Formula & Symmetry & Case & Functional & Remark & Atomic volume [Å³ per atom] & experiment \\
\hline
Cs$_{2}$YScSe$_{4}$ & P$\bar{3}$m1, #164 & biaxially strained by +2.4% in the (11$\bar{2}$0) plane & DFT (PBEsol) & - & 30.6 & - \\
NiPtCuAl3 & Pmm2 & at 2.5 GPa & DFT (PBEsol) & - & 15.5 & - \\
TaWMo$_{3}$ & Cm, #8 & - & DFT (PBEsol) & - & 15.8 & - \\
MnFeRhGe & F$\bar{4}$3m, #216 & biaxially strained by -0.8% in the (111) plane & PET-OMat-S (machine-learned potential) & - & 12.7 & - \\
C10H10F6IN2P & C2/m & - & HSE06+D3(BJ) & - & 12.0 & volume 12.51 Å³/atom (240 K, diffraction) \\
Mn$_{3}$FePt$_{4}$ & P4/mmm, #123 & - & DFT (PBEsol) & not the ground state & 14.1 & - \\
SnBr$_{2}$I$_{2}$ & C2/c, #15 & at a pressure of 1.5 GPa & PET-OMAD-S+D3(BJ) (machine-learned potential) & - & 32.3 & - \\
HfSnPt2S8 & P2/m & - & rVV10 & - & 21.2 & - \\